DFT results

Crystal  Space group  Case  lab value  Theory  Remark  Result
CdZn3O4  Cm  on the lattice of MgZn3O4  CdZn3O4 (alloy, P63mc): band gap 2.46 eV (film, near-band-edge luminescence)  vdW-DF2  -  calculated Eg^dir 0.600 eV
ordered Si0.5Ge0.5  R-3m  uniaxially strained by +0.5% along [0001]  -  GFN1-xTB (tight binding)  -  cell volume per atom 23 Å3/atom
BN  -  sheet  -  GGA-PBEsol  -  CBM depth below vacuum 1.3 eV
Ce3Tl  Pm-3m  +3% biaxial strain parallel to (001)  -  r²SCAN  -  total magnetic moment per atom 1.2 Bohr magnetons per atom
NaNbS2  P6_3/mmc  constrained to the NaNbSe2 lattice  -  GGA-PBE  -  compression modulus 38 GPa
Ba4FeNiO8  Pc  +1.5% biaxial strain in the (001) plane  -  GGA-PBE  -  total magnetic moment per atom 0.4 Bohr magnetons per atom
In3P2Sb  Imm2  -  -  r²SCAN  -  conduction-band effective mass 0.04 m0
CsYHgSe3  Cmcm  -1% biaxial strain parallel to (001)  -  r²SCAN  -  conduction-band effective mass 0.27 m0
Sr2HfSnO6  P4/mmm  -  -  GGA-PBE  doubtful: it includes the strain energy of another functional's geometry  ΔHf -2.7 eV/atom
WS2 (tungsten disulphide)  P6_3/mmc  pressure: 3 GPa  WS2 (P63/mmc) at ambient pressure: volume 17.68 Å³/atom (diffraction)  vdW-DF  -  cell volume per atom 18 Å3/atom
theta-aluminium oxide  -  -  a = 11.854, b = 2.904, c = 5.622 Å (neutron powder diffraction, on the paper's own axes), density 3600 kg/m³ (θ, approximate value)  GGA-PBEsol  -  a-axis length 11.85 Å; cell parameter along the b axis 2.930 Å; cell length c 5.656 Å; calculated density 3.554 g/cc; ⟨dNN⟩ 1.799 Å; β (conventional cell) 104.1 deg
NbMnCoAl  F-43m  -0.5% biaxial strain parallel to (001)  -  r²SCAN  without LO-TO splitting  highest-frequency Γ mode without LO–TO splitting 347 cm-1